formula, symmetry, system, method, result, lab value
Ru2TaTi, P4/mmm, -, DFT (PBEsol), mean atomic volume 15 Å³ per atom, -
TiNi2Sn, Fm-3m, at 2 GPa, DFT-LDA, density of states N(E) averaged over approximately EF ± 0.2 eV 0.617 states/eV per atom; average band velocity magnitude at EF 3.227 10⁵ m/s, -
half-Heusler RuNbSb, F-43m, -, TPSS, calculated E_gap 0.4 eV, -
Pd2CaP2, Fmmm, -, DFT (PBEsol), density of states N(E) averaged over approximately EF ± 0.4 eV 0.375 states/eV per atom; G_Hill 53.19 GPa; Young's modulus (Voigt–Reuss–Hill average) 140.1 GPa; highest zone-center phonon frequency of the computed cell 447.4 cm^-1; Poisson's ratio (Voigt–Reuss–Hill average) 0.317; longitudinal sound velocity vl (polycrystalline) 5.563 km/s, -
Al2GaAs3, I-4m2, -, GW (G0W0 from PBE), calculated minimum vertical band gap 2.086 eV, -
W2Si3, I4/mmm, -, WC, density of states N(E) averaged over approximately EF ± 0.2 eV 0.570 states/eV per atom, -
MoZrN2, P-6m2, -, DFT (r2SCAN), mean atomic volume 11 Å³ per atom, -
TiVC, R3m, -, PET-MAD-S 1.6 (machine-learned potential), G_Hill 49.88 GPa; Young's modulus (Voigt–Reuss–Hill average) 135.9 GPa; single-crystal elastic constant C11 332.2 GPa; single-crystal elastic constant C12 86.41 GPa; single-crystal elastic constant C13 93.86 GPa; single-crystal elastic constant C33 273.6 GPa, -
MoP, P-6m2, -, PET-OMAD-S (machine-learned potential), single-crystal elastic constant C44 161.2 GPa; Poisson's ratio (Voigt–Reuss–Hill average) 0.281; longitudinal sound velocity vl (polycrystalline) 7.002 km/s; transverse elastic wave velocity in the polycrystal 3.864 km/s; elastic-constant Debye temperature TD 531.0 K, "Debye temperature 573 K (hexagonal WC-type, single crystal, calorimetric, specific heat)"
zinc-blende CdTe, F-43m, -, GW (G0W0 from PBEsol), calculated minimum vertical band gap 1.320 eV, band gap 1.5 eV (zinc blende)
Cs3KBr4, Pm-3m, -, PET-OMAD-S (machine-learned potential), incompressibility 13 GPa, -
AlPt, Pnma, fixed PtSi cell, DFT (PBEsol), density of states N(E) averaged over approximately EF ± 0.2 eV 0.342 states/eV per atom, -